BaSrPbSi₃O₉ (P1̄)
functional: hybrid DFT (HSE06)
calculated minimum direct band gap: 5.63 eV
calculated energy gap including spin-orbit interaction: 5.27 eV

Ac₂O₃ (C2/m), (1 1 2̄) slab
functional: DFT (PBEsol)
E_surf: 0.72 J m-2

AlAsO₄ (P1̄)
functional: DFT (r2SCAN)
shear modulus: 161 GPa
Young modulus: 396 GPa

ZrTa₂O₇ (I4̄m2)
functional: DFT (r2SCAN)
average volume per atom: 14.0 Å^3/atom

Co3P (Pnma), (110) surface
functional: DFT (r2SCAN)
work function Φ: 4.74 eV

InCl (P-43m)
functional: DFT (r2SCAN)
average volume per atom: 33.1 Å^3/atom
experiment: InCl (P213): volume 29.56 Å³/atom (diffraction)

SrBi₃ (C2/m)
functional: HSE06 with spin-orbit coupling
energy gap Eg from HSE06 with spin-orbit interaction: 0.00 eV
E_inv (HSE06, negative for inverted bands): 0.03 eV
topological gap (HSE06): 0.00 eV

RbTlGa₂Te₃ (P2/m), (1 0 1̄) slab
functional: r²SCAN+rVV10
E_surf: 0.31 J m-2

Bi₂TeS₂ (R3m)
functional: DFT (r2SCAN)
ρ: 6.76 g/cm3
energy relative to competing phases: 19 meV atom⁻¹
E_coh: 2.91 eV atom⁻¹

Cu₅CdSn₂Te₄Se₄ (P4̄2m)
functional: DFT (PBEsol)
shear modulus: 19 GPa
Young modulus: 52 GPa

Ag₂CdP₈ (P2₁/c)
functional: hybrid DFT (HSE06)
calculated minimum direct band gap: 1.41 eV

TaC (P6₃/mmc), (101̄2) slab
functional: DFT (r2SCAN)
work function Φ: 4.33 eV
experiment: TaC (Fm-3m): work function 4.38 eV